Computed values

## B1 BaS, at 1 GPa
DFT-LDA results
volume: 30 Å^3/atom
measured: BaS (Fm-3m) at ambient pressure: volume 32.58 Å³/atom (diffraction)

## gamma-VH₂
GGA-PBE results
volume: 6 Å^3/atom
measured: volume 6.49 Å³/atom (diffraction)